Computed values

- Ba3Mn2O8 (R-3m, no. 166): PBEsol+U magnetic moment 0.31 μB per atom
- AgCuAl (C2/m): PET-OMAD-S (machine-learned potential) (remark: without LO-TO splitting) highest zone-center phonon 279 cm⁻¹
- Sn3BrI5 (P3m1, no. 156): r2SCAN+rVV10 formation energy -0.83 eV per atom
- GaAlO3 (R-3), -0.8% biaxial strain in the (0001) plane: PBE lowest optical phonon at the zone centre (negative if imaginary) 169.7 cm⁻¹
- LiMgHBr2 (P2/m, no. 10): MACE-MPA-0 (machine-learned potential) formation energy -1.12 eV per atom
- Ruddlesden–Popper Ba3Sn2O7: PBEsol calculated band gap 1.93 eV
- ordered Ga0.5Al1.5O3 (Cm, no. 8), +1% biaxial strain parallel to (100): PBE calculated smallest direct gap 3.822 eV; vs lab value: Ga0.5Al1.5O3 (alloy, R-3c): band gap 7.88 eV (film, XPS energy-loss onset)
- BeCd2SSe2 (Imm2): PBE calculated smallest direct gap 1.070 eV